DFT results

* Co2RuO4 (Imma): PBE unit-cell parameter a 5.557 angstrom, b-axis lattice constant 5.957 angstrom, cell length c 8.626 angstrom, crystal density 6.581 g/cm³, mean NN distance 1.953 angstrom
* matlockite (PbFCl) (P4/nmm): PBE0@PBE calculated E_gap 5.2 eV; vs experimental value: band gap 5.2 eV (single crystal, reflection spectroscopy)
* ordered Mg0.5Zn0.5O (Pmn2_1): PBEsol+U bulk modulus K 135 GPa
* Co8SiGe3 (Imm2), at 4 GPa: PBEsol density of states N(E) averaged over approximately E_F ± 0.4 eV 1.129 states/eV per atom
* zirconium tungsten molybdenum nitride (ZrWMo2N4) (P-3m1), (0001) plane strained biaxially by -2.4%: PBE cell volume per atom 10 Å3/atom
* ordered Mn2Ga0.5Al0.5C (P-6m2): PBEsol net magnetization 0.8 Bohr magnetons per atom
* NaSbSTe (Pmm2), at a pressure of 4 GPa: PBE+D3(BJ) (remark: doubtful) density of states N(E) averaged over approximately E_F ± 0.4 eV 0.235 states/eV per atom
* cesium lithium indium bromide (Cs2LiInBr6) (P4/mmm), P4/mmm configuration, 67% heteroatomic pairs: PBEsol cell volume per atom 33 Å3/atom
* scandium nitride (P6_3/mmc), initialized in the NiAs-type phase: PBEsol calculated E_gap 0.0 eV; vs experimental value: ScN (Fm-3m): band gap 0.9 eV
* Co-Pd-Ni compound CoPdNi2 (C2/m): r2SCAN net magnetization 0.9 Bohr magnetons per atom
* GeTiSe4 (Cmmm): HSE06 calculated E_gap 0.0 eV
* inverse perovskite Sc3AlN: PBE density of states N(E) averaged over approximately E_F ± 0.2 eV 0.479 states/eV per atom, Hill shear modulus 86.02 GPa, Hill Young's modulus E_H 204.4 GPa, c11 226.0 GPa, c12 50.81 GPa, c44 85.00 GPa; vs experimental value: Young's modulus 249 GPa (cubic)
* Y2InGaO6 (P-6m2): PBE (remark: without LO-TO splitting) top zone-centre optical mode 664 cm-1
* Li3PS2Se2 (Fmm2): PBE cell volume per atom 22 Å3/atom
* tetragonal barium titanate (P4mm): LDA lowest zone-centre optic mode frequency (negative when imaginary) -93.43 cm-1, average ε_∞ 6.434, polarization-averaged long-wavelength refractive index 2.537, double refraction (n_e − n_o) -0.109; vs experimental value: electronic permittivity 5.8 (from n squared), refractive index 2.365 (at 546 nm), size of the birefringence 0.07 (single crystal)
* mercury magnesium telluride (HgMg5Te6) (Cm): HSE06@PBE calculated E_gap 2.4 eV
* TlBe2BO3F2 (R32), same cell size and shape as CsBe2BO3F2: PBE mean NN distance 1.648 angstrom, mean bond length between the Tl site and its 6 nearest neighbours 2.997 angstrom
* cobalt nickel silicide (Co2Ni3Si10) (Immm), -1.5% axial strain in the [100] direction: r2SCAN energy relative to the unstrained structure 2.099 meV atom⁻¹, σ (uniaxial, tension positive) -3.568 GPa
* niobium molybdenum selenide (NbMoSe4) (P-6m2): GFN1-xTB (tight binding) (remark: doubtful: it relaxed to a cell whose proportions differ from the given one's by over 8%) cell volume per atom 19 Å3/atom
* CuZr (R-3m): PBEsol heat of formation 0.2 eV/atom
* PbSnCTe (R3m): r2SCAN+rVV10 density of states N(E) averaged over approximately E_F ± 0.2 eV 0.325 states/eV per atom
* strontium ruthenium niobium oxide (Sr2RuNbO6) (P4/mmm), (001) plane strained biaxially by +3%: MACE-MPA-0 (machine-learned potential) cell volume per atom 14 Å3/atom
* triiron silicide (Fm-3m), same cell size and shape as Fe3Ga: AM05 calculated E_gap 0.0 eV; vs experimental value: unstrained Fe3Si (Fm-3m): band gap 0 eV (metallic, no gap)
* ordered Ge0.5Si0.5C (P-6m2), at a pressure of 2 GPa: GFN1-xTB (tight binding) (remark: doubtful: it relaxed to a cell whose proportions differ from the given one's by over 8%) cell volume per atom 17 Å3/atom
* Ga4Al2P3As3 (Cm): PBE unit-cell parameter a 14.75 angstrom, b-axis lattice constant 3.968 angstrom, cell length c 9.472 angstrom, crystal density 4.052 g/cm³, mean NN distance 2.410 angstrom, conventional unit cell angle β 105.8 degrees
* lanthanum niobate (P-4m2): LDA calculated E_gap 1.3 eV; vs experimental value: LaNbO4 (C2/c): optical gap 4.35 eV (from a fit that allows for excitons, at an unstated temperature, by diffuse reflectance, on a powder)
* LiCrOF3 (P2_1): PBE+U heat of formation -2.7 eV/atom
* Fe-Pt-Pd compound Fe2PtPd (P4/mmm), (100) plane strained biaxially by -3%: MACE-MPA-0 (machine-learned potential) cell volume per atom 14 Å3/atom
* tungsten vanadium chromium nitride (W2VCrN4) (Pmm2): PBE density of states N(E) averaged over approximately E_F ± 0.4 eV 0.551 states/eV per atom
* W3Ge2Si4 (Cm), at a pressure of 8 GPa: r2SCAN cell volume per atom 13 Å3/atom
* Cu2GaAlO4 (P-3m1), +0.5% uniaxial strain along [11-20]: LDA calculated E_gap 1.4 eV; vs experimental value: unstrained CuAl0.5Ga0.5O2 (alloy, R-3m): band gap 2.84 eV (optical absorption)
* Au2AgGe (P-6m2): PBE density of states N(E) averaged over approximately E_F ± 0.2 eV 0.440 states/eV per atom, mean magnitude of the group velocity on the Fermi surface 8.354 10⁵ m/s